First-principles data

We ran DFT (PBE) on the (11-20) surface of SnGeSTe [R3m] (8.2 Å film) and found that its calculated E_g (direct) is 0.800 eV.
We ran DFT (PBEsol) on the (100) facet of ordered Cd0.8Zn0.2S0.6Se0.4 [Imm2] (8.2 Å film) and found that its calculated E_g (direct) is 1.635 eV.
When the (110) facet of rock-salt LiCl (16.1 Å film) is calculated with rSCAN, the calculated E_g (direct) is 5.844 eV. Experiment gives bulk LiCl (Fm-3m) a band gap of 9.4 eV.
When the (11-20) facet of ordered Ga0.5Al0.5N [P3m1] (7.9 Å film) is calculated with DFT (PBE), the calculated E_g (direct) is 2.013 eV.
When a (001) surface slab of LiBr (about 14 Å thick, with Cu for the outermost Li) is calculated with DFT (PBE), the calculated E_g (direct) is 2.119 eV.
When a sheet of PbBr2 [R-3m] (2 layers) is calculated with HSE06 hybrid DFT, the calculated E_g (direct) is 3.637 eV. Experimentally, bulk PbBr2 (Pnma) has an optical gap of 3.97 eV (8 K, polarized reflectance).
We ran r2SCAN meta-GGA on the (10-10) surface of layered hexagonal AlN [P63/mmc] (8.6 Å film) and found that its calculated E_g (direct) is 2.378 eV. Experimentally, AlN (F-43m) has a smallest direct gap of 5.93 eV (film, spectroscopic ellipsometry).
We ran DFT (PBEsol) on BaPSe3 [P21/c] and found that its calculated E_g (direct) is 2.092 eV.
When CdCl2 [P-4m2] is calculated with r²SCAN+rVV10, the calculated E_g (direct) is 3.333 eV. When CdCl2 (R-3m) is measured, the band gap is 6.4 eV (single crystal, near-normal-incidence reflectance).
We ran DFT (PBEsol) on the (010) facet of beta-NbNO (7.5 Å film) and found that its calculated E_g (direct) is 0.870 eV. In the lab, NbNO (P21/c) shows a band gap of 2.1 eV (film).
We ran DFT (PBE) on the (100) facet of SnSi2Ge3 [I-4m2] (4.0 Å film, hydrogen-capped) and found that its calculated E_g (direct) is 1.529 eV.
We ran DFT (PBEsol) on Li2TiF6 [P42/mnm] and found that its calculated E_g (direct) is 4.595 eV.
We ran PBE+D3 on the (10-10) facet of wurtzite ZnO (5.7 Å film) and found that its calculated E_g (direct) is 1.306 eV. In experiments on bulk ZnO (adamantine, P63mc), the band gap is 3.3 eV (300 K).
We ran r2SCAN meta-GGA on the (001) surface of Al4GeO8 [C2/m] (7.6 Å film) and found that its calculated E_g (direct) is 2.245 eV.
We ran HSE03 on ordered Mg0.5Zn0.5O [P3m1] and found that its calculated E_g (direct) is 3.253 eV. When Mg0.5Zn0.5O (alloy, P63mc) is measured, the band gap is 4.5 eV (film).
When ordered MgS0.75Te0.25 [P3m1] is calculated with HSE06@PBE, the calculated E_g (direct) is 2.174 eV.
We ran DFT (PBEsol) on the (110) facet of ordered Cd0.5Zn0.5Te [I-42d] (6.7 Å film) and found that its calculated E_g (direct) is 1.676 eV.
When MgCdSe2 [R-3m] is calculated with HSE06@PBE, the calculated E_g (direct) is 1.622 eV.
We ran HSEsol on the (010) surface of SnGe2Se3 [Cm] (8.0 Å film) and found that its calculated E_g (direct) is 1.342 eV.
We ran PBE+D3 on an isolated sheet of Bi2Te3 [R-3m] (1 layer) and found that its calculated E_g (direct) is 1.288 eV. Experimentally, bulk Bi2Te3 (R-3m) has a smallest direct gap of 0.18 eV.
We ran HSE06@PBE on the (110) facet of ZnTe [F-43m] (8.7 Å film) and found that its calculated E_g (direct) is 2.530 eV. When bulk ZnTe (F-43m) is measured, the band gap is 2.26 eV (bulk).
When Sn3S2Se4 [Cm] is calculated with HSEsol, the calculated E_g (direct) is 1.282 eV.
We ran HSEsol on anatase TiO2 [I41/amd] and found that its calculated E_g (direct) is 3.860 eV. Experiment gives it a smallest direct gap of 3.5 eV (anatase).
When a (110) surface slab of NaCl (about 8 Å thick, with K for the outermost Na) is calculated with PBE+rVV10L, the calculated E_g (direct) is 4.268 eV.